{"compound": "NbMoGe2Si2", "space_group": "Amm2", "method": "PBEsol", "cell volume per atom [A^3/atom]": 14.6}
{"compound": "Y2FeZnC", "space_group": "P4/mmm", "method": "PBEsol+SOC", "D(E) averaged from about 0.4 eV below to about 0.4 eV above EF [states/eV per atom]": 0.487}
{"compound": "Ba6ZrSe5S3", "space_group": "Fmm2", "method": "vdW-DF3-opt1", "E_f [eV/atom]": -2.02}
{"compound": "MoGeSi", "space_group": "P4/mmm", "method": "LDA", "remark": "doubtful: it includes the strain energy of another functional's geometry", "E_f [eV/atom]": -0.39}
{"compound": "VAu2", "space_group": "I4/mmm", "experimental value": "VAu2 (Cmcm): volume 15.93 Å³/atom (diffraction)", "method": "LDA", "remark": "not the ground state", "cell volume per atom [A^3/atom]": 15.5}
{"compound": "In4Se5S", "space_group": "Cm", "system": "+1.2% uniaxial strain along [010]", "method": "r2SCAN+D3(BJ)", "cell volume per atom [A^3/atom]": 25.6}
{"compound": "NbPdGe", "space_group": "P-6m2", "method": "PBEsol", "bulk resistivity at room temperature [μΩ cm]": 38.5}
{"compound": "Y2NiCuC", "space_group": "P4/mmm", "method": "LDA", "D(E) averaged from about 0.2 eV below to about 0.2 eV above EF [states/eV per atom]": 0.599}
{"compound": "MgInAlO4", "space_group": "R3m", "system": "-1% uniaxial strain along [0001]", "method": "PBEsol on HSE06 bands+SOC", "μn (directional avg., T = 300 K) [cm²/Vs]": 219.0, "electron mobility μe in the loading direction at room temperature [cm²/Vs]": 160.1, "μn (⊥ stress, avg., 300 K) [cm²/Vs]": 248.4}
{"compound": "Na2ThAs2", "space_group": "P-3m1", "system": "+1.2% equibiaxial strain in (11-20)", "method": "r2SCAN", "frequency of the lowest Γ-point optical mode (negative values denote imaginary frequencies) [cm-1]": 98.19}
{"compound": "KNaGe2H6", "space_group": "Pm", "method": "r2SCAN", "average bond length from K to its 9 closest atoms [angstrom]": 2.851, "average bond length from Na to its 9 closest atoms [angstrom]": 2.783}
{"compound": "YGaOSe2", "space_group": "P4/nmm", "system": "on the lattice of YInOSe2", "method": "r2SCAN", "frequency of the lowest Γ-point optical mode (negative values denote imaginary frequencies) [cm-1]": -134.7}
{"compound": "SrMg2Zr2O7", "space_group": "Imm2", "method": "r2SCAN", "frequency of the lowest Γ-point optical mode (negative values denote imaginary frequencies) [cm-1]": 22.60, "average ε∞": 3.931, "zero-frequency electronic refractive index (directional average)": 1.983}
{"compound": "TaCoAl", "space_group": "Imma", "method": "RPA@r2SCAN", "E_f [eV/atom]": -0.35}
{"compound": "zinc silicate (Zn2SiO4)", "space_group": "Pbam", "method": "PBEsol", "electron band mass [m0]": 0.28}
{"compound": "FeIr5", "space_group": "Cmmm", "method": "v2-sregTM", "computed bandgap energy [eV]": 0.00}
{"compound": "La2NiZn", "space_group": "Amm2", "system": "under 6 GPa", "method": "PET-OMat-S (machine-learned potential)", "cell volume per atom [A^3/atom]": 22.5}
{"compound": "yavapaiite-type BaGeP2O8", "space_group": "C2/m", "method": "PBEsol", "Voigt–Reuss–Hill shear modulus [GPa]": 50.65, "isotropic Young's modulus in the Voigt–Reuss–Hill (VRH) scheme [GPa]": 124.9, "VRH Poisson's ratio": 0.233, "isotropic aggregate VP [km/s]": 5.840, "transverse elastic wave velocity in the polycrystal [km/s]": 3.446}
{"compound": "niobium diselenide (NbSe2)", "space_group": "R-3m", "method": "r2SCAN+D3(BJ)", "D(E) averaged from about 0.2 eV below to about 0.2 eV above EF [states/eV per atom]": 0.620, "mean magnitude of the group velocity on the Fermi surface [10⁵ m/s]": 4.322}
{"compound": "CsRbSn2O3", "space_group": "R-3m", "system": "under 6 GPa", "method": "LDA", "cell volume per atom [A^3/atom]": 20.3}
{"compound": "Sc2AlGaN4", "space_group": "C2/m", "method": "PBEsol", "bulk modulus [GPa]": 226}
{"compound": "LaCd2", "space_group": "P6/mmm", "method": "HSE06", "D(E) averaged from about 0.4 eV below to about 0.4 eV above EF [states/eV per atom]": 0.672}
{"compound": "CsRb2InBr3Cl", "space_group": "Pm", "method": "r2SCAN", "E_f [eV/atom]": -1.79}
{"compound": "Ti2Zn2InGa", "space_group": "P-6m2", "method": "PET-OMAD-S (machine-learned potential)", "E_f [eV/atom]": -0.23}
{"compound": "ZrTi2CuCd2", "space_group": "I4/mmm", "system": "constrained to the ZrTi2CuIn2 lattice", "method": "HISS", "net spin moment [Bohr magnetons per atom]": 0.58}
{"compound": "InGa5P5Sb", "space_group": "P3m1", "system": "+2.4% equibiaxial strain in (0001)", "method": "r2SCAN+SOC", "strain energy [meV per atom]": 13.42, "average in-plane stress (tensile positive) [GPa]": 3.803}
{"compound": "MgCdGe2P4", "space_group": "I-4", "method": "PET-OMat-S+D3(BJ) (machine-learned potential)", "bulk modulus [GPa]": 71}
{"compound": "ScInN2", "space_group": "I4_1/amd", "system": "+1.5% equibiaxial strain in (001)", "method": "PBEsol", "strain energy [meV per atom]": 4.662, "average in-plane stress (tensile positive) [GPa]": 4.252}
{"compound": "MgCd3SeSTe2", "space_group": "Pm", "method": "HSEsol", "computed lowest direct band-gap energy E_dir [eV]": 1.484}
{"compound": "Sb4AlNAs4", "space_group": "I-4", "system": "uniaxial strain ε = +0.5% along [110]", "method": "PBEsol", "remark": "without LO-TO splitting", "highest Γ-point phonon frequency [cm-1]": 382}
{"compound": "BaPdP", "space_group": "P6_3/mmc", "method": "HSE06", "remark": "doubtful: it includes the strain energy of another functional's geometry", "E_f [eV/atom]": -1.08}
{"compound": "NbOsBi", "space_group": "F-43m", "method": "r2SCAN", "cell volume per atom [A^3/atom]": 21.0}